r2SCAN+D3 run on monoclinic CuO (space group C2/c) finished: spin moment of Cu = 0.58 μB; vs measured: ordered moment 0.6 μB (for Cu, approximate)
r2SCAN0 run on tetragonal Sr2CuO2Cl2 (space group I4/mmm) finished: spin moment of Cu = 0.73 μB; vs measured: ordered moment 0.34 μB (for Cu, at a low temperature, by neutron scattering)
r2SCAN+D4 run on YBCO (Ba2YCu3O7) finished: spin moment of Cu = 0.40 μB
HSEsol run on haydeeite (Cu3Mg(OH)6Cl2) finished: spin moment of Cu = 0.75 μB
revPBE run on CuAl2O4 spinel finished: spin moment of Cu = 0.62 μB
revPBE+D3 run on chalcocyanite (CuSO4) finished: spin moment of Cu = 0.59 μB; vs measured: ordered moment 1 μB (powder, for Cu, neutron diffraction)
B3LYP run on monoclinic CaCuP2O7 (space group P21/c) finished: spin moment of Cu = 0.77 μB
r2SCAN+rVV10 run on dolerophanite (Cu2O(SO4)) finished: spin moment of Cu = 0.65 μB; vs measured: ordered moment 0.86 μB (monoclinic dolerophanite, for Cu, 1.5 K, neutron powder diffraction)
r2SCAN+U run on tetragonal Ba2Cu3O4Cl2 (space group I4/mmm) finished: spin moment of Cu = 0.68 μB; vs measured: ordered moment 0.61 μB (for Cu, 5 K, neutron powder diffraction)
rev-vdW-DF2 run on monoclinic CuF2 (space group P21/c) finished: spin moment of Cu = 0.61 μB; vs measured: ordered moment 0.75 μB (monoclinic distorted rutile, for Cu, neutron powder diffraction)
PBE0 run on inverse spinel CuFe2O4 (space group Imma) finished: spin moment of Cu = 0.73 μB, spin moment of Fe = 3.99 μB
B3LYP run on orthorhombic BaHo2CuO5 (space group Pnma) (remark: 4f moments left out) finished: spin moment of Cu = 0.67 μB
HSEsol run on paramelaconite (Cu4O3) finished: spin moment of Cu = 0.69 μB; vs measured: ordered moment 0.46 μB (for Cu, on Cu²⁺, the only magnetic site, by neutron diffraction, on a natural single crystal)
MS2 run on Ca2CuO3 (space group Immm) finished: spin moment of Cu = 0.54 μB; vs measured: ordered moment 0.09 μB (quasi one-dimensional corner-sharing Cu-O chain structure, single crystal, for Cu, zero-field muon spin relaxation)
DFT-LDA run on tetragonal KCuF3 (space group I4/mcm) finished: spin moment of Cu = 0.00 μB; vs measured: ordered moment 0.54 μB (tetragonal D4h^18, for Cu, 4.2 K)
RPBE run on green phase BaTm2CuO5 (remark: 4f moments left out) finished: spin moment of Cu = 0.54 μB